First-principles data

| Compound | Symmetry | System | Method | Result | experiment |
|---|---|---|---|---|---|
| Ta2Se | P4/nmm, No. 129 | - | optB86b-vdW | average volume per atom 18.9 Å3/atom | volume 18.67 Å³/atom (diffraction) |
| PtPd2 | P-3m1, No. 164 | (10-10) surface | r²SCAN | work function Φ 5.10 eV | - |
| Ga4HgAs4S | Cm, No. 8 | - | HSE06 | calculated band gap 1.19 eV | - |
| ordered Ga0.875Al0.125As | F-43m, No. 216 | - | G0W0 with spin-orbit coupling | calculated band gap 1.45 eV | - |
| HfTi3Sb2 | I4mm | - | r²SCAN | average volume per atom 19.6 Å3/atom | - |
| scheelite-type potassium pertechnetate | - | - | r²SCAN | average volume per atom 16.8 Å3/atom | volume 16.99 Å³/atom (diffraction) |
| yttrium disilicide | Cmcm, No. 63 | (021) surface | r²SCAN | work function Φ 3.91 eV | YSi2 (phase not stated): work function 3.48 eV (thermionic emission) |
| GaMg2AgTe4 | I-42m, No. 121 | - | HSE06+D3 | average volume per atom 30.6 Å3/atom | - |
| Al6CoFe5 | P2/m, No. 10 | - | r²SCAN | average volume per atom 12.3 Å3/atom | - |
| wurtzite-derived MoZn3N4 | - | (120) surface | r²SCAN | E_surf 1.06 J/m² | - |
| Zn3TeS2 | Cmc21, No. 36 | - | r2SCAN+rVV10 | K0 69 GPa | - |
| TlLiTe | P4/nmm, No. 129 | - | r2SCAN+rVV10 | average volume per atom 28.3 Å3/atom | - |
| ordered MgSiAs0.5P1.5 | C2, No. 5 | - | r2SCAN+rVV10 | average volume per atom 21.3 Å3/atom | - |
| In7ScCu8Se8S8 | C2, No. 5 | - | r2SCANh | formation energy from the elements -0.73 eV atom⁻¹ | - |
| CuPtNi2 | P4/mmm, No. 123 | - | r²SCAN | K0 212 GPa | - |
| Rh3Pr2Ge | R-3m, No. 166 | (11-26) surface | r²SCAN | work function Φ 3.21 eV | - |
| ZnCu2SiTe2S2 | C2, No. 5 | neutral Cu vacancy, Cu-rich | r²SCAN | energy of formation -0.03 eV | - |
| Be4MgTe5 | I-4m2, No. 119 | - | r2SCAN+rVV10 | ρ_calc 4.76 g/cm3; decomposition energy ΔEd (compound minus competing phases) 37 meV atom⁻¹; energy of cohesion 3.53 eV atom⁻¹ | - |
| Na2HfSe3 | C2/m | - | r2SCAN+rVV10 | K0 43 GPa | - |
| Cd3TeSe2 | Cmc21, No. 36 | - | DD-r2SCANH with spin-orbit coupling | calculated band gap 1.74 eV | - |
| ZnCd2Te3 | Cc, No. 9 | (010) surface | r2SCAN+rVV10 | E_vac − E_VBM 5.50 eV | - |
| Ta2Sb4O11 | P-1, No. 2 | - | HSE06 | calculated band gap 3.86 eV | - |
| Pt5Co | P4/mmm, No. 123 | - | r²SCAN | ρ_calc 19.51 g/cm3; decomposition energy ΔEd (compound minus competing phases) 34 meV atom⁻¹; energy of cohesion 5.59 eV atom⁻¹; electronic density of states at the Fermi level N(EF) 1.07 per eV per atom | - |
| CuGaOS | P21/c | neutral S vacancy | r²SCAN | M_tot(with vacancy) − M_tot(pristine) 0.00 μ_B | - |
| tetragonal barium tungstate | - | - | DD-r2SCANH with spin-orbit coupling | calculated band gap 7.85 eV | - |
| V2Si2O7 | P-1, No. 2 | - | r2SCAN+U | K0 175 GPa | - |
| In2ZnSiN4 | I-42m, No. 121 | - | G0W0 with spin-orbit coupling | calculated band gap 2.22 eV | - |
| AlY | Cmcm, No. 63 | no spin | r²SCAN | average volume per atom 25.6 Å3/atom | - |
| CaSnO3 | Pnma | (100) surface | r²SCAN | E_surf 1.49 J/m² | - |
| Ca2MnIr3 | R-3m | - | r2SCAN, from the Fermi surface | average plasma frequency 2.62 eV | - |
| dolomite-type SrMgC2O6 | - | - | r2SCAN+rVV10 | calculated band gap 5.71 eV | - |
| K2SrC2O6 | R-3m, No. 166 | - | r2SCAN+rVV10 | average volume per atom 14.6 Å3/atom | - |